Calculated properties

r2SCAN+rVV10 run on orthorhombic SnZnSbP in I212121, #24 finished: average volume per atom = 26.5 A^3/atom
r2SCAN+rVV10 run on cubic ZnEr2S4 in Fd-3m, #227 finished: average volume per atom = 22.7 A^3/atom
DFT-r2SCAN run on monoclinic HgS2O7 in P21/c, #14 finished: average volume per atom = 14.1 A^3/atom
r2SCAN+rVV10 run on Ca2Sb2S5 in P21/c finished: average volume per atom = 25.1 A^3/atom [experiment: volume 25.33 Å³/atom (diffraction)]
r2SCAN+rVV10 run on Cu2ZnSnTe2Se2 in Fmm2 finished: average volume per atom = 25.4 A^3/atom
DFT-r2SCAN run on monoclinic Nb5Se2S2 in C2/m, #12 finished: average volume per atom = 18.0 A^3/atom
DFT-r2SCAN run on YPdGa2 in Cmcm finished: average volume per atom = 18.3 A^3/atom
DFT-r2SCAN run on triclinic ZrSrBa3N4 in P-1, #2, treated as non-magnetic finished: average volume per atom = 21.6 A^3/atom